Calculated properties

At the optB88-vdW level, NiAs-type PtSn (P63/mmc) (at 2 GPa) shows a V/N of 21.1 Å³/atom. Experimentally, PtSn (P63/mmc) at ambient pressure has a volume of 19.91 Å³/atom (diffraction).
According to DFT-LDA, monoclinic Cu3Al2GaO6 (C2/m, No. 12) has a V/N of 9.9 Å³/atom.